Calculated properties

BaSc2Te4 [No. 62]
functional: HSE06
calculated least direct gap: 1.05 eV
calculated band gap with spin-orbit coupling: 0.80 eV

GeS4Si [No. 82]
functional: HSE06
calculated least direct gap: 3.79 eV
calculated band gap with spin-orbit coupling: 3.47 eV

AgGaSe3Zn [No. 122]
functional: HSE06
calculated least direct gap: 1.58 eV

Si4TeS3 [P-1]
functional: HSE06
calculated least direct gap: 0.65 eV

SrCo2O4 [Pmmn]
functional: HSE06
calculated least direct gap: 4.11 eV
calculated band gap with spin-orbit coupling: 4.03 eV

Bi2O3 [No. 114]
functional: HSEsol
calculated least direct gap: 2.64 eV
calculated band gap with spin-orbit coupling: 2.46 eV
density: 9.30 g/cm³
energy above competing phases: 7 meV/atom
measured: band gap = 2.58 eV (β, tetragonal), density = 9.14 g/cm³ (β, tetragonal)

β-SSn [No. 63]
functional: HSE06
calculated least direct gap: 1.11 eV
calculated band gap with spin-orbit coupling: 0.57 eV
measured: SSn (alpha-SSn, orthorhombic Pnma): smallest direct gap = 1.39 eV (single crystal, 27 K, spectroscopic ellipsometry), band gap = 1.05 eV

Ag2InGaS4 [I-4]
functional: HSE06
calculated least direct gap: 1.86 eV

2H-WS2 [P63/mmc]
functional: HSE06
calculated least direct gap: 2.24 eV
measured: smallest direct gap = 2.0 eV (300 K, A exciton transition energy, exciton binding not added)

O4PdTb2 [No. 64]
functional: HSE06
remark: 4f levels left out
calculated least direct gap: 1.97 eV
calculated band gap with spin-orbit coupling: 1.86 eV

Ga3N4Sc [No. 8]
functional: HSE06
calculated least direct gap: 3.49 eV
calculated band gap with spin-orbit coupling: 3.43 eV

B2NiO6Sn [No. 148]
functional: HSE06
calculated least direct gap: 5.48 eV
calculated band gap with spin-orbit coupling: 5.18 eV

Al2MgO4 spinel
functional: HSE06
calculated least direct gap: 7.19 eV

GeK2O4Zn [No. 29]
functional: HSE06
calculated least direct gap: 4.86 eV
calculated band gap with spin-orbit coupling: 4.82 eV

Ba2Ag2Se3 [R-3m]
functional: HSE06
calculated least direct gap: 2.13 eV

O10U2Y3 [No. 12]
functional: HSE06
calculated least direct gap: 1.79 eV